crystal, symmetry, system, method, remark, result, measured
Ca₂CuO₃, Immm, -, r2SCAN0, -, Debye temperature 600 K, "Debye temperature 521 K (single crystal, calorimetric, heat capacity)"
Fe3Al2Si3O12, Ia-3d, -, BEEF-vdW, -, mean atomic volume 9.9 Å³/atom, "volume 9.54 Å³/atom (100 K, diffraction)"
BiTeI, P3m1, r2SCAN+rVV10 optimized structure, "r2SCAN with spin-orbit coupling, by independent particles and with the shift to HSE06's gap, where absorption reaches 1 per μm", -, calculated optical bandgap (Eg^opt) 0.58 eV, "optical gap 0.46 eV (E parallel to c, possibly direct transition)"
K2CrO4, Pnma, -, DFT-r2SCAN, without LO-TO splitting, maximum zone-center phonon frequency (no LO-TO splitting) 976 1/cm, -
2H-MoSe₂, -, -, r2SCAN0, -, total (electronic + ionic) dielectric constant 11.6, "static permittivity 17.8 (2H, in the basal plane, infrared reflectivity)"
orthorhombic perovskite NaOsO₃, -, -, DFT-r2SCAN, -, spin moment per Os atom 1.04 μB, "ordered moment 1 μB (for Os, by neutrons and x-rays)"
NaCl-type BaO, -, -, revPBE, "of the electrons alone, at long wavelengths", refractive index n 2.03; birefringence magnitude 0.000, "refractive index 1.98 (at 589.3 nm, 293 K)"
CeNi2Al3, P6/mmm, -, r2SCAN+D4, -, mean atomic volume 15.9 Å³/atom, -
Fe4O5, Cmcm, -, DFT-PBE, -, formation enthalpy -1.09 eV atom⁻¹, -
Th3P4-type La₃Te₄, -, -, LAK, -, formation enthalpy -1.66 eV atom⁻¹, -
fcc Pd, -, -, LAK, -, magnetic moment 0.42 μB/atom, -
GdPd, Cmcm, -, revPBE+D3, in its own antiferromagnetic order, magnetic moment 0.00 μB/atom, -
In₆S₇, P2₁/m, r2SCAN-optimized structure, G₀W₀@r2SCAN, -, "calculated smallest direct band-gap energy Eg,dir 1.11 eV", band gap 0.93 eV (optical band-edge spectroscopy)
orthorhombic CaBr₂, -, -, DFT-r2SCAN, -, "calculated smallest direct band-gap energy Eg,dir 5.17 eV", -
half-Heusler NbFeSb, -, -, DFT-r2SCAN, -, magnetic moment 0.00 μB/atom, -
wolframite-type MgMoO4, P2/c, -, revPBE, -, "calculated smallest direct band-gap energy Eg,dir 2.55 eV", "MgMoO4 (C2/m): band gap 4.97 eV (single crystal, optical absorption edge)"